{"formula": "LiSn4Se5", "sg": "I4/m, tetragonal", "xc": "r²SCAN+rVV10, for the best-conducting or the mean polarisation", "Epl of the lowest plasmon mode (best-conducting or average polarization) [eV]": 1.06}
{"formula": "defect chalcopyrite zinc gallium telluride", "sg": "I-4, tetragonal", "xc": "HSEsol", "calculated bandgap [eV]": 1.74, "measured": "band gap 1.35 eV (defect chalcopyrite, 298 K, structure assignment uncertain)"}
{"formula": "NaIr4Sb12", "sg": "Im-3, cubic", "case": "(310) face", "xc": "DFT (r2SCAN)", "surface formation energy [J/m²]": 0.95}
{"formula": "TmMgSn", "sg": "I4/mmm, tetragonal", "xc": "DFT (r2SCAN)", "formation energy from the elements [eV/atom]": -0.62}
{"formula": "SmBi3S6", "sg": "P2_1/m, monoclinic", "xc": "r²SCAN+rVV10", "remark": "4f levels left out", "calculated bandgap [eV]": 1.51}
{"formula": "NaTaN2", "sg": "R-3m, rhombohedral", "xc": "DFT (r2SCAN)", "atomic volume [Å^3/atom]": 11.9}
{"formula": "Sr3MoN4", "sg": "C2/c", "xc": "hybrid DFT (HSE06)", "calculated min. direct gap [eV]": 3.01}
{"formula": "SrBi2Se4", "sg": "R-3m, rhombohedral", "xc": "perturbation theory (r²SCAN)", "high-frequency dielectric constant ε∞ used in the AMSET calculation": 10.3}
{"formula": "Tb4IrAg", "sg": "F-43m, cubic", "xc": "DFT (r2SCAN)", "atomic volume [Å^3/atom]": 25.6}
{"formula": "Ti3MoC4", "sg": "R-3m, rhombohedral", "case": "(01-18) face", "xc": "DFT (r2SCAN)", "surface formation energy [J/m²]": 1.55}
{"formula": "ZnFe(CO3)2", "sg": "R-3, rhombohedral", "case": "start: HSE06", "xc": "spin-polarised G0W0@HSE06", "height of the lowest empty d state above the conduction band bottom from one-shot GW on top of HSE06 [eV]": 0.29}
{"formula": "orthorhombic Sb2Se3", "sg": "Pnma", "xc": "r²SCAN+rVV10", "bulk modulus B0 [GPa]": 27, "measured": "bulk modulus 32.7 GPa (powder, pressure-volume equation of state)"}
{"formula": "Ba3InSe4Cl", "sg": "I4/mcm, tetragonal", "xc": "hybrid DFT (HSE06)", "atomic volume [Å^3/atom]": 31.3, "measured": "volume 30.39 Å³/atom (153 K, diffraction)"}
{"formula": "β-magnesium molybdate", "xc": "hybrid DFT (HSE06)", "static dielectric constant κ": 7.2, "measured": "static permittivity 7 (polycrystal, microwave measurement)"}
{"formula": "titanium(III) oxyfluoride", "sg": "P4_2/m, tetragonal", "xc": "DFT (r2SCAN)", "remark": "the magnetic order is undecided", "magnetic moment per atom [μB/atom]": 0.33}
{"formula": "ilmenite-type TiSnO3", "sg": "R-3, rhombohedral", "xc": "Boltzmann equation in r²SCAN+rVV10", "relative coherence contribution to the lattice thermal conductivity at 300 K (BTE, r2SCAN) [%]": 3.14, "mean ratio of phonon line width to phonon frequency at 300 K (DFT-BTE, r2SCAN) [%]": 3.17, "average lattice thermal conductivity at 300 K (r2SCAN+rVV10) [W m⁻¹ K⁻¹]": 10.6}